DFT results

Within r²SCAN, Ru4Pt2Ga7 [#139] is found to have a V/N of 13.9 Å^3/atom.

strontium monoaluminate [#4] was studied in r2SCAN+rVV10, where its bulk modulus B_0 equals 88 GPa.

Within r²SCAN, Ca6La14BeSn7O42 [R3] is found to have a V/N of 14.3 Å^3/atom.

GdSb18As5S36 [P1] was studied in HSE06, where its theoretical E_g equals 1.91 eV.

Measurements on MgSiN2 (Pna21) find a smallest direct gap of 6.35 eV (film, optical transmittance). Within HSE06, orthorhombic magnesium silicon nitride [#33] is found to have a theoretical min. direct gap of 6.01 eV.

Within r²SCAN, Sr19CuIn12 [#6] (remark: the magnetic order is undecided) is found to have a net spin moment of 0.00 μB/atom.

Hf3Sb2N2 [#166] was studied in r²SCAN, where its bulk modulus B_0 equals 56 GPa.

Within RPBE, SrRu2As2(001) surface [#139] (slab: large) is found to have a hydrogen adsorption energy calculated with the RPBE functional of 0.38 eV.

The (211) surface of ScTiTaOs4Al [P4/mmm] was studied in GGA-PBEsol, where its surface formation energy equals 3.15 J m⁻².

Within r²SCAN, BaCaCdGa2GeO8 [Pc] is found to have a V/N of 14.5 Å^3/atom.

Cu7RuV8O32 [#12] was studied in r²SCAN (remark: the magnetic order is undecided), where its net spin moment equals 0.10 μB/atom.

Within r2SCAN+rVV10, SnGe6(3-2-12) surface [#148] is found to have a surface formation energy of 1.15 J m⁻².

Cs5Cd4As2Te2I3 [#123] was studied in r²SCAN, where its V/N equals 39.0 Å^3/atom.

Within r²SCAN, Ti2Cd2N(0001) surface [#164] is found to have a work function Φ of 4.56 eV.

Within revTPSS, MoTc2Si [#225] is found to have a V/N of 13.8 Å^3/atom.

Within r2SCAN+rVV10, BaLa8 [#147] is found to have an E_f of 0.00 eV atom⁻¹.

Within r²SCAN, Li2ScO2F [#59] is found to have an energy above the lowest-energy combination of other phases of 35 meV atom⁻¹.

Ta9W12SnBi [#99] was studied in r²SCAN, where its weighted surface energy γ̄ (Wulff shape) equals 0.67 J m⁻², its percentage of total facet area from the dominant form in the equilibrium morphology equals 84 %, its equilibrium crystal shape (ECS) flatness equals 9.6, its equilibrium crystal shape (ECS) elongation equals 1 and its equilibrium crystal shape (ECS) sphericity Ψ equals 0.45.

Within r²SCAN, Sc3ZrO6(30-1) surface [#11] is found to have a work function Φ of 3.21 eV.

Within HSE06, Ba3Ir2O9 [#167] is found to have a theoretical min. direct gap of 2.35 eV.

Within HSE06, In2Si2O7 [Fd-3m] is found to have a theoretical E_g of 3.71 eV.

Within r2SCAN+rVV10, Ta2MoTe2 [#139] is found to have an E_f of -0.24 eV atom⁻¹.

Hf2AlGe [#38] was studied in GGA-PBEsol, where its bulk modulus B_0 equals 134 GPa.

The (012) surface of LiIr3O6 [Pnnm] was studied in r²SCAN (remark: perhaps lowered by a distortion), where its surface formation energy equals 1.64 J m⁻².

Within r2SCAN+U, CuBe4CoO6(11-20) surface [#194] (non-spin-polarized) is found to have a valence band maximum below the vacuum level of 5.33 eV.

As measured, Al2O3 (phase not stated) has a band gap of 8.7 eV (approximate value). aluminum(III) oxide [#14] was studied in HSE06, where its theoretical E_g equals 6.35 eV.

Within r²SCAN, Ca2BeWO6 [Fm-3m] is found to have a shear modulus of 66.2 GPa and a Young's modulus of elasticity of 176 GPa.

V2O5·3H2O [#1] was studied in HSE06, where its theoretical E_g equals 2.97 eV.

Within r²SCAN, ordered Sn0.5Ge0.5 [#216] is found to have a V/N of 28.8 Å^3/atom.

Within r²SCAN, Cs2TiP4O13 [P-1] is found to have an energy of the self-trapped electron level below the conduction band edge of 1.95 eV and an E_ST (electron) of 0.93 eV.

A neutral Te vacancy in MgInSbTe [#24] (under tellurium-rich conditions) was studied in r2SCAN+rVV10, where its E_form equals 3.13 eV.

Within HSE06, IrSiS [#14] (carriers: holes) is found to have a m_h* in the lightest direction (HSE06) of 0.31 mₑ, a maximum effective mass of holes over all directions with the HSE06 hybrid functional of 1.63 mₑ, an assured m*_DOS,h (HSE06) of 0.57 mₑ, a valence-band N_v*K* at the HSE06 level of 1.3, an assured p-type complexity factor at the HSE06 level of 1.3 and a minimum vertical separation between the two highest valence bands near the VBM (HSE06) of 0.09 eV.